Calculated properties

rev-vdW-DF2 predicts that tetragonal LuCoIrGe₂ (space group #119) (-1.5% equibiaxial strain in (001)) has an average DOS within approximately ±0.2 eV of the Fermi level of 0.410 states/eV per atom, a strain energy per atom of 5.812 meV atom⁻¹ and an average in-plane stress (tensile positive) of -3.924 GPa.
DFT-HSE06 predicts that MgRh2PdB (space group P4/mmm) has a minimum optical phonon frequency ω_min at the Γ point (imaginary modes negative) of 86.43 cm⁻¹.
DFT-r2SCAN predicts that hexagonal AlYZn₄ (space group #191) has an E_form of -0.31 eV per atom.
DFT-HSE06 predicts that monoclinic CsKAg₂ZrS₄ (space group #3) (+1.2% equibiaxial strain in (010)) has a computed E_g of 2.86 eV.
DFT-PBEsol predicts that hexagonal Ta₅Zn (space group #189) (remark: without LO-TO splitting) has a highest optical phonon frequency at Γ of 184 cm⁻¹.
DFT-PBEsol gives HfCrSi2C4 (space group P3m1) (remark: doubtful: the cell is unstable against strain in DFT) a stiffness matrix element C11 of 341.3 GPa, a stiffness matrix element C12 of 124.9 GPa, a stiffness matrix element C13 of 102.6 GPa, a stiffness matrix element C33 of 343.2 GPa and a stiffness matrix element C44 of -18.41 GPa.
DFT-r2SCAN gives Ga2S2Se (space group Imm2) an E_form of -0.77 eV per atom.
DFT-PBEsol gives tetragonal MgLaZnIn₂ (space group #107) an atomic volume of 23.6 Å³/atom.
DFT-HSE06 predicts that monoclinic AuAlS₂ (space group #15) has a computed E_g of 1.52 eV.
DFT-PBEsol predicts that WNiIrRh (space group I-4m2) (remark: without LO-TO splitting) has a highest optical phonon frequency at Γ of 231 cm⁻¹.
PET-OMat-S (machine-learned potential) predicts that trigonal In₆NP₄As (space group #156) (at 0.5 gigapascals) has a minimum optical phonon frequency ω_min at the Γ point (imaginary modes negative) of 30.26 cm⁻¹.
DFT-r2SCAN gives tetragonal Sr₂Mg₂SiGe (space group #99) (uniaxial strain ∥ [110]: -2.25%) an average DOS within approximately ±0.2 eV of the Fermi level of 0.045 states/eV per atom, a strain energy per atom of 3.604 meV atom⁻¹ and an applied uniaxial stress (σ > 0 for tension) of -2.018 GPa.
DFT-r2SCAN predicts that orthorhombic BaAu₂InS₄ (space group #23) has an E_form of -0.91 eV per atom.
DFT-HSE06 predicts that cubic lithium hexafluoroarsenate (space group #225) (with the lattice vectors of LiPF₆) has a mean nearest-neighbor separation of 1.746 angstrom and a mean As-site bond distance (CN = 6) of 1.718 angstrom.
DFT-PBEsol gives tetragonal CsAgSi₂ (space group #131) an E_form of 0.58 eV per atom.
PET-OMat-S (machine-learned potential) gives GaBP2 (space group P3m1) an E_form of -0.15 eV per atom.
optB88-vdW gives monoclinic Mg₂HfO₄ (space group #12) an atomic volume of 12.8 Å³/atom.
DFT (LDA) predicts that trigonal Ti₃S₂Te₄ (space group #156) (at 6 gigapascals) has an atomic volume of 20.2 Å³/atom.
Experiment gives SrO (Fm-3m) a volume of 14.99 Å³/atom (diffraction). mBEEF predicts that hexagonal strontium oxide (space group #194) has an atomic volume of 17.3 Å³/atom.
SOGGA11 gives orthorhombic Ta₂NbW₃ (space group #65) an E_form of -0.06 eV per atom.
DFT-PBEsol gives tetragonal CdCu₂ZnO₄ (space group #111) an atomic volume of 11.5 Å³/atom.
DFT-PBEsol predicts that Nb3Pd (space group Cmmm) has an electron-phonon mass enhancement parameter λ of 0.607 and an electronic MFP λ_e (T = 300 K) of 4.920 nm.
optB86b-vdW gives tetragonal Ni₅AlAs (space group #123) an average DOS within approximately ±0.2 eV of the Fermi level of 0.215 states/eV per atom.
DFT-r2SCAN predicts that YScAlN3 (space group P3m1) (+1.6% uniaxial strain along [1-100]) has a computed smallest direct gap of 1.924 eV.
DFT-r2SCAN gives Al3AsSb2 (space group Imm2) (at 6 GPa) a cell parameter a of 4.140 angstrom, a unit-cell edge length b of 12.42 angstrom, a c-axis length of 5.842 angstrom, a crystal density of 4.416 g/cm³, a mean nearest-neighbor separation of 2.471 angstrom and a smallest first-neighbour distance of arsenic of 2.404 angstrom.
RPA@r²SCAN gives Y2AlGaO4S2 (space group I4mm) a formation energy referenced to the P4mm phases of YAlO₂S and YGaO₂S of 2.439 meV atom⁻¹.
r²SCAN+D3(BJ)-ATM+SOC gives rhombohedral In₂Ga₃P₃As₂ (space group #160) an atomic volume of 23.2 Å³/atom.
DFT-r2SCAN gives rhombohedral CrIr₃ (space group #166) (remark: doubtful: two programs disagree under PBEsol) a maximum site-projected spin moment of 2.393 μ_B.
DFT-r2SCAN gives tetragonal LaNaOSe (space group #129) an atomic volume of 21.3 Å³/atom.
Experiment gives unstrained Mg2Si (antifluorite, Fm-3m) a band gap of 0.77 eV (0 K). r²SCAN0 predicts that cubic magnesium silicide (space group #225) (uniaxial strain ∥ [111]: +1%) has a computed E_g of 1.33 eV.
PET-OMat-S (machine-learned potential) gives tetragonal SrNi₂In₂ (space group #139) a minimum optical phonon frequency ω_min at the Γ point (imaginary modes negative) of 96.04 cm⁻¹.
evGW0@r²SCAN gives monoclinic InAl₃P₃As (space group #6) (with the lattice vectors of GaAl₃P₃As) a computed E_g of 2.31 eV.